Computed values

Formula	Space group	System	Functional	Remark	Result	lab value
NbOCl₃	P4̄2₁m	under uniaxial strain of +3.6% in the [100] direction	HSE06@PBE	-	calculated minimum direct energy gap 4.602 eV	-
Al5P3As2	R3m	+2% uniaxial strain along [0001], other dimensions held	GFN1-xTB (tight binding)	-	strain energy E_s 3.399 meV atom⁻¹; σ (uniaxial, tension positive) 2.482 GPa	-
B27 FeB	-	(001) plane strained biaxially by -2.25%, remaining dimensions unchanged	PET-OMat-S (machine-learned potential)	-	strain energy E_s 15.72 meV atom⁻¹; mean in-plane stress σ_∥ (positive = tensile) -14.91 GPa	-
CaZnO₂	P3m1	-	LAK	-	ΔE_f -2.35 eV atom⁻¹	-
ordered Sn₀.₂₅Si₀.₇₅O₂	P2/m	under uniaxial strain of +1.5% in the [001] direction	HSE06@PBE	-	calculated E_g 4.91 eV	-
Nb₄ZrN₅	Immm	-	PBE	-	mass density 8.046 g/cm³; unit cell dimension a 3.132 Å; b lattice parameter 4.407 Å; Nb-site bond length averaged over the 6 nearest neighbours 2.230 Å	-
Ta₅NbN₆	P6̄	under uniaxial strain of -2.4% in the [112̄0] direction	PBEsol	-	unit cell dimension a 5.191 Å; c-axis length 5.816 Å; mass density 13.46 g/cm³; average nearest-neighbour interatomic distance 2.063 Å; shortest bond length from N to its first coordination sphere 2.015 Å; longest N bond length in the first coordination shell 2.165 Å	-
AgGaTe₂	P4̄m2	at 1 GPa	PBE	-	volume 31.0 Å³/atom	AgGaTe2 (I-42d) at ambient pressure: volume 29.51 Å³/atom (diffraction)
TaVS₂Se₂	P3m1	at 1.5 GPa	vdW-DF-C09	-	magnetic moment per atom 0.10 μ_B/atom	-
CuAl3	C2/m	+2.4% uniaxial strain along [100], other dimensions held	PBEsol	-	min. optical phonon freq. at Γ (imag. as negative) 87.35 cm-1	-
ordered In₀.₇₅Ga₀.₂₅N	Pm	uniaxial ε_[010] = +3%, ε_⊥ = 0	r2SCAN	-	average nearest-neighbour interatomic distance 2.071 Å; shortest bond length from Ga to its first coordination sphere 1.957 Å; longest Ga bond length in the first coordination shell 2.073 Å	-
rutile GeO₂	P4₂/mnm	constrained to the VO₂ lattice	r2SCAN	-	K_0 183 GPa	GeO2 (rutile type, P42/mnm): bulk modulus 265 GPa (K' fixed at 4, high-pressure X-ray diffraction)
In₂Ga	Fmmm	Fmm2-type ordering	PBEsol	-	volume 22.9 Å³/atom	-
wurtzite AlAs	P63mc	-	PBE	without LO-TO splitting	highest optical phonon frequency at Γ 349 cm-1	AlAs (zinc blende, F-43m): highest zone-centre phonon 363 cm⁻¹ (Raman)
LiInO₂	R3̄m	-	SCAN	-	volume 10.8 Å³/atom	-
Li₂CaSiO₄	P3̄m1	-	PBE+D3(BJ)	-	ΔE_f -2.18 eV atom⁻¹	-